First-principles data

| Formula | Space group | Case | Functional | Remark | Result | experimental value |
|---|---|---|---|---|---|---|
| orthorhombic Mn₄NbTi₃ | Pmmm, no. 47 | - | DFT (PBEsol) | - | energy of formation -0.27 eV/atom | - |
| YAgAl | C2/m | - | SCAN+rVV10 | - | density of states within about 0.2 eV of the Fermi level 0.499 states/eV per atom | - |
| triclinic C₁₀H₈Br₂F₂N₂Pd | P1̄, no. 2 | at a pressure of 0.5 GPa | DFT-LDA | - | mean electron mass 2.04 m_e | - |
| rhombohedral SnCu₆ | R3̄m, no. 166 | under biaxial strain of +2.25% in the (101̄0) plane | DFT (PBEsol) | - | density of states within about 0.2 eV of the Fermi level 0.299 states/eV per atom; energy relative to the unstrained cell 2.958 meV/atom; mean in-plane stress, positive in tension 1.600 GPa | - |
| triclinic C₁₄H₁₄N₄O₆ | P1̄, no. 2 | at a pressure of 1.5 GPa | rVV10 | without LO-TO splitting | top optical phonon 3319 cm-1 | - |
| MnP-type MoAs | Pnma | - | HSE06 hybrid DFT | - | density of states within about 0.2 eV of the Fermi level 0.348 states/eV per atom | - |
| PbMgSn2Te4 | Cmmm | - | r2SCAN meta-GGA | - | bulk modulus 45 GPa | - |
| wurtz-stannite CdCu₂SiSe₄ | - | - | DFT (PBEsol) | - | mean electron mass 0.07 m_e | - |
| NaScTe2 | P63/mmc | - | GW (G₀W₀@HSE06) | - | computed smallest direct gap 2.610 eV | - |
| tetragonal AuLiSr₂O₄ | P4/mmm, no. 123 | - | HSE06 hybrid DFT | - | density 6.595 g/cm³; mean distance to the nearest neighbour 2.168 Å; lattice constant a 5.709 Å; lattice constant c 3.424 Å | - |
| FeCu12In3 | P4/mmm | +3% uniaxial strain along [100] | HSE06 hybrid DFT | doubtful: the run may have ended in a false, metastable or unconverged electronic or spin state | net moment 0.18 μB/atom | - |
| tetragonal Ti₂SiAsTe₂ | P4̄m2, no. 115 | - | BEEF-vdW | without LO-TO splitting | top optical phonon 339 cm-1 | - |
| orthorhombic Al₄CoRhPt₂ | Cmmm, no. 65 | - | HSE06 hybrid DFT | - | computed band gap 0.00 eV | - |
| alpha-TeO2 | P41212 | -2% uniaxial strain along [001] | SevenNet-0 (machine-learned potential) | - | volume 15.6 Å³/atom | unstrained TeO2 (P41212): volume 14.66 Å³/atom (diffraction) |
| cubic ordered Zr₀.₅Ti₀.₅Ta₆W | Fm3̄, no. 202 | uniaxial strain ε = +2% along [110] | r2SCAN meta-GGA | - | density 15.13 g/cm³; mean distance to the nearest neighbour 2.693 Å; shortest distance from W to its first shell of neighbours 2.909 Å; longest distance from W to its first shell of neighbours 3.001 Å; mean transverse strain -0.752 % | - |
| monoclinic C₁₀H₈N₆ | P2₁/c, no. 14 | under +1.12% shear between [100] and [010] | r²SCAN+D4 | doubtful | hole mass (harmonic mean over directions) 3.332 m_e | - |